Simulation summary

BP (#194) was studied in LDA, where its E_f equals 0.02 eV per atom. In experiments on BP (cubic, F-43m), the formation enthalpy is -115.5 kJ/mol, or -0.5985 eV/atom (298 K).
Within PBEsol+D3, the (11-20) surface of CuPt-ordered GaP0.5As0.5 (#160) (slab thickness = 4.0 Å) is found to have an E_surf of 0.77 J m⁻².
A two-dimensional structure of HfSeTe (#156) (5 monolayers) was studied in PBE+D3(BJ), where its average nearest-neighbour interatomic distance equals 2.734 Å, its z_max − z_min of the atomic positions equals 28.99 Å and its avg. interlayer spacing equals 6.433 Å.
Within PET-OMat-S (machine-learned potential), Ti4Fe8Sn3C (#221) (remark: doubtful: the cell and its end members may not have kept one structure) is found to have a formation energy referenced to the Fm-3m phases of TiFe2Sn and TiFe2C of 73.11 meV/atom.
Within LDA, the (10-10) surface of wurtzite ZnSe (slab thickness = 3.5 Å) is found to have a calculated energy band gap of 2.18 eV. In the lab, bulk ZnSe (wurtzite, P63mc) shows a band gap of 2.83 eV.
The neutral O self-interstitial in calcite-type ZnCO3 (simulation box of 40 atoms) was studied in PBE0@PBE, where its calculated width of the largest electronic gap close to E_F equals 6.475 eV and its calculated gap between the highest occupied and lowest unoccupied levels equals 6.475 eV.
NaSi2N3 (#36) was studied in optB88-vdW, where its average volume per atom equals 10.9 Å3/atom. In experiments on it, the volume is 10.59 Å³/atom (293 K, diffraction).
The (100) surface of MnP-type NiSi (Pnma) (10.3 Å film) was studied in r²SCAN, where its mean density of states in a window of roughly ±0.2 eV centred on E_F equals 0.383 states/eV per atom.
Within GGA-PBEsol, a neutral Ta vacancy defect in ordered Ta0.5Nb0.5W (#10) (simulation box of 32 atoms) is found to have an average displacement of first-nearest-neighbor atoms away from the defect site of -0.077 Å and a max. displacement of host atoms of 0.109 Å.
The (001) surface of γ-TiCu (#129) (slab thickness = 5.8 Å) was studied in GGA-PBE, where its WF equals 4.17 eV.
Within GGA-PBE, a N dopant on an O site (site 2 of 2) in GaAlO3 (#146) (1-in-24 replacement) (remark: doubtful: it includes the strain energy of another functional's geometry) is found to have a substitution energy E_sub of 4.68 eV.
rock-salt MnO (Fm-3m) was studied in LDA (remark: not the ground state), where its mean density of states in a window of roughly ±0.4 eV centred on E_F equals 0.486 states/eV per atom, its spin polarisation of the electronic states near the Fermi level equals 25.84 % and its largest single-site spin moment (m_max) equals 4.308 Bohr magnetons. Measurements on it find an ordered moment of 4.79 μB (for Mn).
Ta3AsP2 (Cm) was studied in GGA-PBEsol, where its E_f equals -0.88 eV per atom.
Within SevenNet-l3i5 (machine-learned potential), ScInGa2O6 (#164) (remark: without LO-TO splitting) is found to have a highest optical phonon frequency at Γ of 630 cm⁻¹.
Within GGA-PBEsol, the (110) surface of HfCd (#129) (slab thickness = 8.6 Å) is found to have an average nearest-neighbour interatomic distance of 2.967 Å, a slab thickness between the outermost nuclei of 6.304 Å and a minimum nearest-neighbour distance of 2.940 Å.
Within LDA, Pb substituting for Ge (site 1 of 2) in Mn6Ni16Ge7 (Fm-3m) (1 in 7) is found to have a mean density of states in a window of roughly ±0.4 eV centred on E_F of 0.693 states/eV per atom, a total magnetization of the cell of 23.26 Bohr magnetons and a largest single-site spin moment (m_max) of 3.512 Bohr magnetons.
A sheet of HfPtS4 (P2/m) (2 layers) was studied in PBE+D3(BJ) (remark: doubtful: the cells may differ in a second way, such as a distortion that only some of them made, so their differences needn't come from the stated change), where its calculated minimum vertical band gap equals 1.204 eV.
In5Al3AsPSb6 (#6) was studied in PET-OMat-S (machine-learned potential), where its average volume per atom equals 31.7 Å3/atom.
Within optB88-vdW, a two-dimensional structure of SnO (#31) (1-layer-thick film) is found to have an E_vac − E_CBM of 2.84 eV. Experimentally, SnO (P4/nmm) has an electron affinity of 3.8 eV (printed film about 4 nm thick, UPS).
Neutral antisite W on the Mo sublattice (site 1 of 3) in ordered W0.25Mo0.75S2 (#25) (simulation box of 24 atoms) was studied in r2SCAN+D3(BJ), where its average displacement of first-nearest-neighbor atoms away from the defect site equals -0.001 Å and its max. displacement of host atoms equals 0.006 Å.
Within GGA-PBE, the (11-20) surface of ordered Ga0.4Al0.6As (#160) (slab thickness = 4.1 Å) is found to have an average nearest-neighbour interatomic distance of 2.421 Å, a slab thickness between the outermost nuclei of 2.526 Å and a minimum nearest-neighbour distance of 2.414 Å.
The (110) surface of NbCoPb (F-43m) (10.6 Å film) was studied in GGA-PBE, where its WF equals 3.96 eV.
Within GGA-PBE, the (11-20) surface of Cd3HgZnTe5 (R3m) (9.2 Å film) is found to have an E_surf of 0.17 J m⁻².
A two-dimensional structure of Sb2Te3 (#166) (2 monolayers) was studied in PBE+D3(BJ), where its cleavage energy equals 0.49 J m⁻².
The (10-10) surface of TaGeC2 (#186) (slab thickness = 5.6 Å) was studied in LDA, where its average nearest-neighbour interatomic distance equals 1.962 Å, its slab thickness between the outermost nuclei equals 3.547 Å and its minimum nearest-neighbour distance equals 1.909 Å.
A Sn dopant on a Nb site in TiNbCo4 (#216) (1-in-4 replacement) was studied in GGA-PBEsol, where its mean density of states in a window of roughly ±0.4 eV centred on E_F equals 1.426 states/eV per atom, its spin polarisation of the electronic states near the Fermi level equals -12.13 % and its largest single-site spin moment (m_max) equals 0.357 Bohr magnetons.
Si2COS (#9) was studied in MACE-MPA-0 (machine-learned potential), where its average volume per atom equals 15.9 Å3/atom.
Within PET-OMat-S (machine-learned potential), In3P2As (I-4m2) is found to have a compression modulus of 54 GPa.
The (010) surface of TaNbN2 (Pmc21) (11.5 Å film) was studied in GGA-PBE, where its average nearest-neighbour interatomic distance equals 2.027 Å, its slab thickness between the outermost nuclei equals 9.906 Å and its minimum nearest-neighbour distance equals 1.968 Å.
C49-TiSi2 was studied in GGA-PBE, where its a-axis length equals 3.547 Å, its unit-cell edge length b equals 13.56 Å, its unit-cell edge length c equals 3.578 Å, its theoretical density equals 4.016 g/cm^3, its average nearest-neighbour interatomic distance equals 2.503 Å and its minimum nearest-neighbour distance equals 2.402 Å. When it is measured, the density is 3.9 g/cm³ (C49). When TiSi2 (Cmcm) is measured, a = 3.55, b = 13.49, c = 3.55 Å (film, X-ray diffraction, on the paper's own axes).
Within GGA-PBE, the (11-20) surface of ordered InP0.5As0.5 (#156) (slab thickness = 8.4 Å) (remark: doubtful: it includes the strain energy of another functional's geometry) is found to have an E_surf of 0.43 J m⁻².
Within PET-OMat-S+D3(BJ) (machine-learned potential), ordered GaTe0.5Se0.5 (#8) is found to have a G_VRH of 15.93 GPa, a Hill Young's modulus E_H of 39.52 GPa and a polycrystalline Poisson's ratio ν (Hill average) of 0.241.